Q: What does r²SCAN give for a (102) slab of chalcopyrite In0.5Ga0.5Sb?
A: The surface energy is 0.49 J m⁻².

Q: What does r²SCAN+rVV10 give for a (100) slab of Rh5Bi8 (C2/m)?
A: The E_vac − EF is 4.09 eV.

Q: What does HSE06 give for Na6Ga3Al3Te4O24 (I-43d)?
A: The theoretical band gap is 4.41 eV.

Task: estimate the r²SCAN result for GaTaO4 (C2/m).
Answer: net magnetic moment μ 0.00 μB/atom

Task: estimate the r²SCAN result for MnRhTe4 (P21/m).
Answer: Wulff-averaged surface energy 0.36 J m⁻², area fraction of the dominant facet family in the Wulff shape 22 %, degree of flatness of the equilibrium particle shape 1.19, elongation of the equilibrium morphology 1.7, Wadell sphericity of the Wulff polyhedron 0.86 and formation energy of a 5-nanometer particle -0.315 eV atom⁻¹

Task: estimate the r²SCAN+rVV10 result for TeO2 (P2_12_12_1).
Answer: V/N 15.6 A^3/atom
In the lab, TeO2 (P41212) shows a volume of 14.66 Å³/atom (diffraction).

Task: estimate the r²SCAN result for a (10-1) slab of BeGeSi29N40 (P1) (remark: may be polar).
Answer: surface energy 2.55 J m⁻²

Task: estimate the HSE06 result for Cs2Ca2BiSb (P4mm).
Answer: theoretical band gap 1.98 eV

Task: estimate the r²SCAN result for a neutral O vacancy in LaMnTi2O6 (Pmn21).
Answer: vacancy-induced change in total magnetic moment 0.01 μ_B

Q: What does r²SCAN give for BaVO3Br (Pnma)?
A: The net magnetic moment μ is 0.00 μB/atom.

Q: What does r²SCAN give for BiAuO2 (C2/c)?
A: The volumetric mass density is 9.00 g/cm^3, the ΔE vs. competing phases is 131 meV/atom, the atomisation energy per atom is 3.55 eV atom⁻¹ and the N(EF) is 0.02 per eV per atom.

Task: estimate the r²SCAN result for ScHfCuAl3 (P-3m1).
Answer: ΔEf -0.50 eV atom⁻¹

Task: estimate the r²SCAN+rVV10 result for HfF4 (R3m).
Answer: theoretical band gap 7.03 eV

Q: What does r²SCAN give for Ag2CuReO4Te (P2_12_12_1)?
A: The V/N is 21.1 A^3/atom.

Q: What does r²SCAN give for Cs4ZnSe3 (P2_1/m)?
A: The theoretical Eg^dir is 2.31 eV.

Q: What does r²SCAN+rVV10 give for a (100) slab of Ba11Ca7B12N24 (C2/m)?
A: The surface energy is 1.20 J m⁻².

Task: estimate the DD-r²SCANH with spin-orbit coupling result for PX-phase PbTiO3.
Answer: difference between the lowest direct and fundamental band gaps (E_dir − Eg) in DD-r2SCANH 0.00 eV

Q: What does PBEsol give for KSc21B24Sb6O2N4 (P-62m)?
A: The V/N is 13.3 A^3/atom.

Task: estimate the r²SCAN+rVV10 result for Bi2S3 (R-3m).
Answer: V/N 26.2 A^3/atom
Experiment gives Bi2S3 (Pnma) a volume of 24.91 Å³/atom (diffraction).

Task: estimate the HSE06 result for K2Mg2AsP (Pmna).
Answer: V/N 25.9 A^3/atom

Task: estimate the RPBE against the same mixture relaxed again result for Be3ScN3 (P6_3/mmc) (compare: mixture).
Answer: E_RPBE(compound) − E_RPBE(competing-phase mixture) 76 meV/atom

Task: estimate the r²SCAN+U result for Ba2Sr6AlV3O16 (P-1) (remark: the magnetic order is undecided).
Answer: largest local moment 0.79 μ_B, volume magnetization μ0M 0.06 T and ferromagnetic stabilization energy relative to the lowest competing magnetic order 0.0 meV per magnetic atom

Q: What does the study of a defect in HSE06 (on r²SCAN's structures) give for a Mg_Li center in NaLi5O3 (P4/nmm)?
A: The HSE06 donor transition level of the dopant below the conduction-band minimum is 0.36 eV, the HSE06 defect acceptor level above the VBM is 5.86 eV and the HSE06 energy separation between the deepest defect level and the nearest band edge is 0.36 eV.

Task: estimate the the study of adsorption in HSE06 (starting from r²SCAN+rVV10's structures) result for a (001) slab of Ag2AlF5 (Immm) (slab: large).
Answer: adsorption energy E_ads of CO calculated with the HSE06 hybrid functional -0.38 eV